Dy2Pt7In16 (Cmmm): theory against experiment

Volume
- calculated, r2SCAN: 21.7 Å³/atom
- lab: 21.27 Å³/atom (diffraction)